Simulation summary

Task: estimate the PBEsol result for ZnTe in P6₃mc, no. 186 (under uniaxial strain of +1.5% in the [11-20] direction).
Answer: average transverse strain -0.425 %

Q: What does SevenNet-l3i5 (machine-learned potential) give for In₅PAs₄ in Cm, no. 8?
A: The minimum optical phonon frequency ω_min at the Γ point (imaginary modes negative) is 50.47 cm-1.

Task: estimate the LDA result for Ni₅Al₃ in Cmmm, no. 65 (-2% (001) biaxial strain) (remark: doubtful: the k-mesh, or the interpolation on it, may be too coarse).
Answer: near-Fermi-level density of states (DOS, window half-width ≈ 0.2 eV) 0.465 states/eV per atom

Measurements on Ga2PAs (alloy, F-43m) find a band gap of 2.0 eV (300 K).
Task: estimate the HSE06 result for Ga₂PAs in R3m, no. 160.
Answer: theoretical E_g 1.61 eV